diindium trioxide (010) (Pbcn), 5.5 Å thick | PBE0@PBE | theoretical electronic band gap: 2.71 eV [experiment: bulk In2O3 (cubic, Ia-3): band gap = 2.8 eV (direct)]
plumbous oxide (Pmn2$_1$), 2D slab, 1-layer-thick film | vdW-DF2 | electron affinity: 2.39 eV
rhombohedral moly disulfide, 2D slab, 1-layer-thick film | r²SCAN | electron affinity: 4.26 eV [experiment: MoS2 (P63/mmc): electron affinity = 4 eV]
BiVC$_2$ (bismuth vanadium carbide) (P3m1), 2D slab, N = 2 layers | rev-vdW-DF2 | electronic density of states near the Fermi level (within about 0.2 eV): 0.511 states/eV per atom
VW$_4$Ge$_3$Si$_7$ (Cm), Vac$_{\mathrm{Si}}^{0}$ center (site 6 of 7), relative to the pure elements, supercell of 30 atoms | PBE (remark: doubtful: it includes the strain energy of another functional's geometry) | E$_{form}$: 2.47 eV
wurtzite AlAs (P63mc) | PBE | V/N: 23.6 A^3/atom [experiment: AlAs (F-43m): volume = 22.67 Å³/atom (diffraction)]
LaAl$_2$Ge$_2$ (lanthanum aluminum germanide) (P$\bar{3}$m1), (11$\bar{2}$0) slab, 6.5 Å thick | PBE | mean nearest-neighbor separation: 2.663 Å | z$_{max}$ − z$_{min}$ of the slab's atomic positions: 4.656 Å | min. internuclear distance: 2.548 Å
Bi4P4Te3S3 (P2/m) | SevenNet-l3i5 (machine-learned potential) (remark: doubtful: it relaxed to a cell whose proportions differ from the given one's by over 8%) | formation energy: 0.10 eV atom⁻¹
monoclinic cobalt monogermanide | RPBE | electronic density of states near the Fermi level (within about 0.2 eV): 0.580 states/eV per atom
NbRh intermetallic (P4/mmm), Mo$_{\mathrm{Nb}}$ center, sublattice concentration 1/16 | r²SCAN | lattice parameter a: 2.850 Å | lattice parameter c: 3.840 Å | average distance from the dopant site to its 12 nearest neighbors: 2.756 Å | change in average atomic volume: -0.251 %
yttrium tetraboride (100) (P4/mbm), 14.0 Å thick | r²SCAN | electronic density of states near the Fermi level (within about 0.2 eV): 0.200 states/eV per atom
Mg$_3$NP (Pnma) | PET-OMAD-S (machine-learned potential) | compression modulus: 92 GPa
CoCuAl intermetallic (I4mm), (110) slab, 4.0 Å thick | r²SCAN | net magnetic moment μ: 0.50 μ_B/atom
ScAl intermetallic (R$\bar{3}$m), Sc$_{\mathrm{Al}}^{0}$ center, +4.5% biaxial strain in the (111) plane, 32-atom supercell | r²SCAN | electronic density of states near the Fermi level (within about 0.4 eV): 0.631 states/eV per atom
Al2 Ga1 In1 O6 (Cm) | LDA (remark: doubtful: it includes the strain energy of another functional's geometry) | formation energy: -2.54 eV atom⁻¹
cubic dilithium sulfide, Na$_{\mathrm{Li}}$ center, sublattice concentration 1/32 | r2SCANh | theoretical widest band gap in the vicinity of the Fermi level: 4.470 eV | theoretical HOMO-LUMO gap: 4.470 eV
niobium(II) oxide (Pm$\bar{3}$m), H$_{\mathrm{i}}^{0}$ center, oxygen-rich, 24 atoms/cell | PBE (remark: doubtful: it includes the strain energy of another functional's geometry) | E$_{form}$: -0.23 eV
BaRh$_2$AsP (100) (I4mm), 4.0 Å thick | PW91 | electron work function: 4.21 eV
Al$_4$Sb$_3$As (P$\bar{4}$3m) | PET-OMat-S+D3(BJ) (machine-learned potential) | G$_{Hill}$: 30.26 GPa | polycrystalline Young's modulus (Hill): 77.40 GPa | highest zone-center phonon frequency of the computed cell: 352.7 1/cm | AlSb–AlAs mixing energy (F$\bar{4}$3m endmembers as reference): 20.00 meV per atom
silicon(IV) oxide, (0001) slab, ~13 Å thick, outermost O replaced by Se | PBEsol | mean nearest-neighbor separation: 1.662 Å | thickness t measured between outermost atomic centres: 13.65 Å | distance from a substituent to the closest unsubstituted atom of the slab: 2.072 Å
SiGeC2 (P-4m2) | LDA | theoretical electronic band gap: 1.43 eV
wurtzite aluminium nitride, Al$_{\mathrm{i}}^{0}$ center, 36-atom supercell | PBE (remark: doubtful: the moment doesn't fit the electron count, so bands are partly filled on this k-mesh) | total magnetization of the cell: 0.710 μ_B | largest local magnetic moment (spin contribution): 0.031 μ_B
SnBiSbTe$_4$ (R3m) | LAK | theoretical widest band gap in the vicinity of the Fermi level: 0.428 eV | theoretical HOMO-LUMO gap: 0.428 eV
InGaP2 (Cm), neutral Ga vacancy (site 1 of 3), 36-atom cell | PBE (remark: doubtful) | total magnetization of the cell: 0.496 μ_B | largest local magnetic moment (spin contribution): 0.070 μ_B